Computed values

grattarolaite (Fe$_{3}$PO$_{7}$), -2.25% biaxial strain in the (0001) plane
functional: r²SCAN
remark: not the ground state
maximum site-projected spin moment: 4.166 μ_B
E$_{strain}$: 6.798 meV/atom
average of the two in-plane principal stresses (tension taken as positive): -3.811 GPa
experimental value: unstrained Fe3PO7 (rhombohedral, non-centrosymmetric, R3m): ordered moment = 4.3 μB (powder, for Fe)

SrTlMnO4 in P212121
functional: PBE+U
maximum site-projected spin moment: 1.950 μ_B

FeNiO2 in C2/m
functional: LDA
maximum site-projected spin moment: 3.157 μ_B

CrNaO$_{2}$ in C2/m, +1.5% uniaxial strain along [001]
functional: GGA-PBE
maximum site-projected spin moment: 2.987 μ_B

MnS in I-4m2, -2.25% biaxial strain in the (001) plane, other dimensions held
functional: GGA-PBEsol
maximum site-projected spin moment: 3.795 μ_B
experimental value: unstrained MnS (Fm-3m): ordered moment = 4.54 μB (for Mn, at 4.2 K, by neutron diffraction)

MnTa$_{4}$S$_{8}$ in P6$_{3}$/mmc, +1.2% biaxial strain in the (0001) plane
functional: GGA-PBE
maximum site-projected spin moment: 3.920 μ_B
E$_{strain}$: 3.855 meV/atom
average of the two in-plane principal stresses (tension taken as positive): 2.822 GPa
experimental value: unstrained Mn0.25TaS2 (alloy): ordered moment = 4.2 μB (for Mn, 4.2 K)

orthorhombic VCrO$_{4}$ in Cmcm, -1.5% uniaxial strain along [001]
functional: PBE+U
maximum site-projected spin moment: 2.817 μ_B
experimental value: unstrained VCrO4 (Cmcm): ordered moment = 2.1 μB (for Cr, 4.2 K)

Mn2AsCl in P4mm
functional: TPSS
maximum site-projected spin moment: 3.654 μ_B

spinel Cr$_{2}$CdS$_{4}$ in Fd-3m, +0.5% biaxial strain in the (001) plane
functional: GGA-PBEsol
maximum site-projected spin moment: 2.920 μ_B
experimental value: unstrained Cr2CdS4 (normal cubic spinel, Fd-3m): ordered moment = 3 μB (single crystal, for Cr, 2 K, SQUID magnetometry)

In$_{3}$Mn$_{5}$O$_{14}$ in P31m
functional: PBE+U
maximum site-projected spin moment: 4.160 μ_B

Fe$_{2}$SbPSe$_{6}$, 2D form, on the lattice of Mn2SbPSe6
functional: r²SCAN
maximum site-projected spin moment: 1.197 μ_B

SnVS$_{4}$ in P-3m1, -0.5% uniaxial strain along [1-100]
functional: PBE+D3(BJ)
maximum site-projected spin moment: 1.082 μ_B
E$_{strain}$: 0.160 meV/atom
applied uniaxial stress (σ > 0 for tension): -0.592 GPa

CrOCl, 2D form, +1.6% biaxial strain in its plane
functional: GGA-PBEsol
maximum site-projected spin moment: 2.423 μ_B
E$_{strain}$: 5.700 meV/atom
average in-plane stress σ$_{2D}$ (+ tensile, − compressive): 2.769 N/m

Ga$_{2}$Co$_{6}$Mn$_{3}$Ge in P-3m1, -3% uniaxial strain along [11-20]
functional: GGA-PBE
maximum site-projected spin moment: 2.832 μ_B
E$_{strain}$: 8.310 meV/atom
applied uniaxial stress (σ > 0 for tension): -7.438 GPa

SnCoCu$_{2}$S$_{4}$ in Fmm2
functional: SCAN
maximum site-projected spin moment: 2.214 μ_B

W$_{2}$Ni$_{2}$Mn$_{2}$O$_{9}$ in P-3c1
functional: r²SCAN
maximum site-projected spin moment: 4.490 μ_B